Task: estimate the PET-OMat-S (machine-learned potential) result for Mg3Hg3SeS5 (Cm).
Answer: VRH shear modulus G 17.08 GPa, Young's modulus (Voigt–Reuss–Hill average) 46.03 GPa, frequency of the highest optical mode at Γ in the computed cell 321.1 cm^-1 and energy relative to the composition-weighted average of MgHgS2 and MgHgSe2 in their R3m forms 7.623 meV atom⁻¹

Q: What does MACE-MPA-0 (machine-learned potential) give for cobalt hafnium zirconium silicide (Co4HfZrSi4) (C2/m, No. 12)?
A: The VRH shear modulus G is 101.2 GPa and the Young's modulus (Voigt–Reuss–Hill average) is 257.4 GPa.

Q: What does GGA-PBEsol give for cadmium bismuth oxide (CdBi2O6) (Pmn21, No. 31)?
A: The VRH shear modulus G is 51.59 GPa, the Young's modulus (Voigt–Reuss–Hill average) is 130.9 GPa, the frequency of the highest optical mode at Γ in the computed cell is 616.4 cm^-1, the ν_VRH is 0.269, the longitudinal acoustic velocity (polycrystalline average) is 4.482 km s⁻¹ and the polycrystalline shear wave velocity is 2.520 km s⁻¹.

Task: estimate the PET-MAD-S 1.6 (machine-learned potential) result for HfZr2CN2 (Imm2, No. 44).
Answer: VRH shear modulus G 153.6 GPa and Young's modulus (Voigt–Reuss–Hill average) 369.8 GPa

Task: estimate the SevenNet-l3i5 (machine-learned potential) result for magnesium zinc oxide (Mg2Zn3O5) (Imm2, No. 44).
Answer: VRH shear modulus G 40.85 GPa, Young's modulus (Voigt–Reuss–Hill average) 110.4 GPa and ν_VRH 0.351

Q: What does EAM (force field) give for intermetallic TiMo6 (C2/m, No. 12)?
A: The VRH shear modulus G is 108.2 GPa, the Young's modulus (Voigt–Reuss–Hill average) is 280.2 GPa, the ν_VRH is 0.294, the longitudinal acoustic velocity (polycrystalline average) is 6.316 km s⁻¹, the polycrystalline shear wave velocity is 3.409 km s⁻¹ and the Debye temperature from elastic constants is 450.7 K.

Q: What does MACE-MPA-0 (machine-learned potential) give for Ni2GeSi (P21, No. 4)?
A: The VRH shear modulus G is 44.60 GPa and the Young's modulus (Voigt–Reuss–Hill average) is 122.2 GPa.

Task: estimate the LDA result for HgZnSeTe (P3m1, No. 156).
Answer: VRH shear modulus G 13.63 GPa, Young's modulus (Voigt–Reuss–Hill average) 37.72 GPa, elastic stiffness coefficient c11 67.23 GPa, elastic stiffness coefficient c12 45.39 GPa, elastic stiffness coefficient c13 41.37 GPa and elastic stiffness coefficient c33 100.4 GPa

Task: estimate the SevenNet-0 (machine-learned potential) result for InGaSb2 (P3m1).
Answer: VRH shear modulus G 12.53 GPa, Young's modulus (Voigt–Reuss–Hill average) 33.67 GPa, elastic stiffness coefficient c11 51.07 GPa, elastic stiffness coefficient c12 28.38 GPa, elastic stiffness coefficient c13 26.04 GPa and elastic stiffness coefficient c33 59.30 GPa

Task: estimate the PET-MAD-S 1.6 (machine-learned potential) result for rorisite (CaFCl).
Answer: VRH shear modulus G 25.90 GPa, Young's modulus (Voigt–Reuss–Hill average) 66.43 GPa, elastic stiffness coefficient c11 103.0 GPa, elastic stiffness coefficient c12 33.97 GPa, elastic stiffness coefficient c13 42.55 GPa and elastic stiffness coefficient c33 47.93 GPa

Q: What does MACE-MPA-0 (machine-learned potential) give for ZrSnGeSi3N8 (Pm)?
A: The VRH shear modulus G is 42.26 GPa, the Young's modulus (Voigt–Reuss–Hill average) is 112.4 GPa, the frequency of the highest optical mode at Γ in the computed cell is 777.3 cm^-1, the energy relative to the composition-weighted average of Sn2GeSi3N8 and Zr2GeSi3N8 in their Pm forms is 12.04 meV atom⁻¹, the ν_VRH is 0.330 and the longitudinal acoustic velocity (polycrystalline average) is 6.123 km s⁻¹.

Task: estimate the PET-OMat-S+D3(BJ) (machine-learned potential) result for Si2AsP (Cm, No. 8).
Answer: VRH shear modulus G 31.43 GPa, Young's modulus (Voigt–Reuss–Hill average) 72.33 GPa and ν_VRH 0.151

Q: What does SevenNet-l3i5 (machine-learned potential) give for Ag8OF3 (P-3m1, No. 164)?
A: The VRH shear modulus G is 18.71 GPa, the Young's modulus (Voigt–Reuss–Hill average) is 52.25 GPa, the elastic stiffness coefficient c11 is 95.19 GPa, the elastic stiffness coefficient c12 is 63.09 GPa, the elastic stiffness coefficient c13 is 76.10 GPa and the elastic stiffness coefficient c33 is 184.2 GPa.

Q: What does GFN1-xTB (tight binding) give for titanium sulfide (TiS3) (P21/m, No. 11) (remark: doubtful)?
A: The VRH shear modulus G is 26.15 GPa, the Young's modulus (Voigt–Reuss–Hill average) is 68.42 GPa and the ν_VRH is 0.308.

Task: estimate the PET-OMat-S (machine-learned potential) result for In3GaSbP3 (R3m, No. 160).
Answer: VRH shear modulus G 29.04 GPa, Young's modulus (Voigt–Reuss–Hill average) 73.82 GPa, frequency of the highest optical mode at Γ in the computed cell 295.1 cm^-1, energy relative to the composition-weighted average of In4SbP3 and Ga4SbP3 in their P-43m forms 11.43 meV atom⁻¹, ν_VRH 0.271 and H_V (empirical estimate) 4.385 GPa

Q: What does PET-OMat-S+D3(BJ) (machine-learned potential) give for Bi2Sb4Se6Te3 (C2/m)?
A: The VRH shear modulus G is 18.60 GPa, the Young's modulus (Voigt–Reuss–Hill average) is 47.37 GPa and the ν_VRH is 0.274.

Q: What does EAM (force field) give for intermetallic TiW4 (C2/m, No. 12)?
A: The VRH shear modulus G is 124.3 GPa and the Young's modulus (Voigt–Reuss–Hill average) is 318.0 GPa.

Q: What does PET-MAD-S 1.6+D3(BJ) (machine-learned potential) give for zinc-blende CdSe (F-43m)?
A: The VRH shear modulus G is 14.57 GPa, the Young's modulus (Voigt–Reuss–Hill average) is 39.87 GPa, the elastic stiffness coefficient c11 is 61.47 GPa, the elastic stiffness coefficient c12 is 44.89 GPa, the elastic stiffness coefficient c44 is 21.25 GPa and the ν_VRH is 0.368.
Measurements on CdSe (F-43m) find a Young's modulus of 53 GPa (film, on GaSb (211)B substrate, nanoindentation). Measurements on CdSe (P63mc) find a shear modulus of 15.29 GPa (polycrystal, 295 K, from pulse-echo speeds of sound) and a Poisson's ratio of 0.37.

Q: What does PET-OMat-S (machine-learned potential) give for SnGeSi4N8 (Pm)?
A: The VRH shear modulus G is 82.70 GPa and the Young's modulus (Voigt–Reuss–Hill average) is 216.0 GPa.

Q: What does PET-MAD-S 1.6 (machine-learned potential) give for rubidium sodium fluoride (RbNaF2) (P4/mmm, No. 123)?
A: The VRH shear modulus G is 18.43 GPa, the Young's modulus (Voigt–Reuss–Hill average) is 47.18 GPa, the elastic stiffness coefficient c11 is 59.60 GPa, the elastic stiffness coefficient c12 is 32.87 GPa, the elastic stiffness coefficient c13 is 14.35 GPa and the elastic stiffness coefficient c33 is 79.20 GPa.

Task: estimate the PET-OMat-S (machine-learned potential) result for sodium palladium platinum arsenide (Na4PdPtAs4) (C2/m, No. 12).
Answer: VRH shear modulus G 12.31 GPa, Young's modulus (Voigt–Reuss–Hill average) 32.32 GPa, frequency of the highest optical mode at Γ in the computed cell 265.9 cm^-1, energy relative to the composition-weighted average of Na2PdAs2 and Na2PtAs2 in their Cmcm forms 0.178 meV atom⁻¹, ν_VRH 0.313 and longitudinal acoustic velocity (polycrystalline average) 3.003 km s⁻¹

Q: What does MACE-MPA-0+D3(BJ) (machine-learned potential) give for hafnium zirconium titanium sulfide (Hf2ZrTiS8) (C2/m, No. 12)?
A: The VRH shear modulus G is 26.27 GPa and the Young's modulus (Voigt–Reuss–Hill average) is 66.18 GPa.

Task: estimate the MACE-MPA-0 (machine-learned potential) result for scandium aluminum indium oxide (Sc2Al3In3O12) (R3, No. 146).
Answer: VRH shear modulus G 82.25 GPa, Young's modulus (Voigt–Reuss–Hill average) 212.9 GPa, elastic stiffness coefficient c11 316.6 GPa, elastic stiffness coefficient c12 148.5 GPa, elastic stiffness coefficient c13 97.67 GPa and elastic stiffness coefficient c33 254.4 GPa

Task: estimate the LDA result for Os2P2NCl (Pc).
Answer: VRH shear modulus G 123.6 GPa and Young's modulus (Voigt–Reuss–Hill average) 311.6 GPa